Computed values

Formula, Symmetry, Case, measured, Theory, Remark, Result
Cu4SnSiS6, Cm, -, -, GAM, doubtful: it includes the strain energy of another functional's geometry, formation energy -0.25 eV/atom
3C-silicon carbide, #216, +1% biaxial strain in the (111) plane, unstrained SiC (F-43m): volume 10.35 Å³/atom (diffraction), AM05, -, volume 10.5 Å³/atom
LaZn4Ga2, Cmmm, at 5 GPa, -, r²SCAN, -, calculated band gap 0.00 eV
FeNi7B4, #35, +4.5% shear strain between [001] and [010], -, PBEsol+SOC, -, magnetic moment 0.15 μB/atom
SrGaSiH, #156, -1.2% biaxial strain in the (10-10) plane, -, SOGGA, -, lowest optical phonon at the zone centre (negative if imaginary) 140.0 cm⁻¹
CsKMgPb, Amm2, -, -, PBEsol, -, formation energy -0.13 eV/atom
NbSn2, #139, -, -, TM, doubtful: it includes the strain energy of another functional's geometry, formation energy -0.32 eV/atom
ScMnPt2, #123, "-3.6% biaxial strain in the (001) plane, other dimensions held", -, WC, -, density of states within about 0.2 eV of the Fermi level 0.514 states/eV per atom; mean Fermi velocity 4.032 10⁵ m/s; spin polarisation near the Fermi level -52.94 %; largest spin moment on one atom 3.303 μB; orbital moment of the most magnetic element 0.052 μB; energy relative to the unstrained cell 54.81 meV/atom
ZnCu2Ag, #123, -, -, HSE06, -, density of states within about 0.2 eV of the Fermi level 0.230 states/eV per atom; mean Fermi velocity 13.02 10⁵ m/s; shear modulus (Hill average) 38.34 GPa; Young's modulus (Hill average) 102.8 GPa; elastic constant C11 133.6 GPa; elastic constant C12 92.41 GPa
SrMgAg5, #119, -1% biaxial strain in the (001) plane, -, PBEsol, -, volume 19.7 Å³/atom
PdAgSn4, #123, -, -, PBEsol, -, lowest optical phonon at the zone centre (negative if imaginary) 48.02 cm⁻¹
Ga6AlAsSb6, #160, -, -, PET-OMAD-S (machine-learned potential), -, formation energy -0.14 eV/atom
RhNi7, Fm-3m, -1.6% biaxial strain in the (001) plane, -, LDA, -, density of states within about 0.2 eV of the Fermi level 1.766 states/eV per atom; spin polarisation near the Fermi level -49.49 %; largest spin moment on one atom 0.741 μB; magnetocrystalline anisotropy (positive for an easy axis) -0.015 meV/atom; magnetocrystalline anisotropy per volume (positive for an easy axis) -0.239 MJ/m³; orbital moment of the most magnetic element 0.041 μB
Li2ThBi2, #164, -, -, HSE06, -, calculated band gap 0.67 eV
ZnNi3S4, #215, -, -, PET-OMat-S (machine-learned potential), -, lowest optical phonon at the zone centre (negative if imaginary) 97.61 cm⁻¹
cubic perovskite SrNbO3, Pm-3m, at 15 GPa, -, HSE06, -, calculated band gap 0.00 eV